DFT results

Formula	Symmetry	Case	Theory	Theoretical bandgap energy [eV]	lab value
vacancy-ordered double perovskite Rb2SnCl6	Fm-3m	uniaxial strain ε = -1.5% along [110]	HSE06	3.80	unstrained Rb2SnCl6 (Fm-3m): optical gap = 4.42 eV (powder, diffuse reflectance)
beta-PbF2	-	fluorite (C1) input geometry	HSE06@PBE	5.67	band gap = 5.0 eV (cubic)